Calculations on TaNbAs2 (Imm2) with DFT-LDA (remark: without LO-TO splitting) yield a highest optical phonon frequency at Γ of 280 cm-1.
Calculations on tetragonal GeO2 with rigid-ion Morse (force field) yield a mean atomic volume of 9 Å^3/atom. Experimentally, it has a volume of 9.26 Å³/atom (diffraction).
With HSE06 hybrid DFT, we obtain for Au2Cu3AgIn2 (C222) a calculated band gap Eg of 0.0 eV.
With HSE06+D3(BJ), we obtain for tungstenite (WS2) (#194) ([0001]–[11-20] shear strain: +3.6%) a calculated band gap Eg of 1.6 eV. As measured, unstrained WS2 (P63/mmc) has a band gap of 1.3 eV (approximate).
With HSE06 hybrid DFT, we obtain for C3Si5Ge8 (#160) (remark: doubtful: it includes the strain energy of another functional's geometry) a formation energy per atom of 0.5 eV/atom.
With GGA-PBEsol, we obtain for Fe2RuZn3 (#123) a mean atomic volume of 12 Å^3/atom.
Calculations on trigonal Se (#152) ([0001]–[1-100] shear strain: +2.25%) with PET-MAD-S 1.6+D3(BJ) (machine-learned potential) (remark: without LO-TO splitting) yield a highest optical phonon frequency at Γ of 221 cm-1. When unstrained Se (trigonal, P3121) is measured, the highest zone-centre phonon is 237 cm⁻¹ (A1 Raman).
With BEEF-vdW, we obtain for RbIBr2 (#194) (remark: doubtful: it relaxed to a cell whose proportions differ from the given one's by over 8%) a mean atomic volume of 56 Å^3/atom.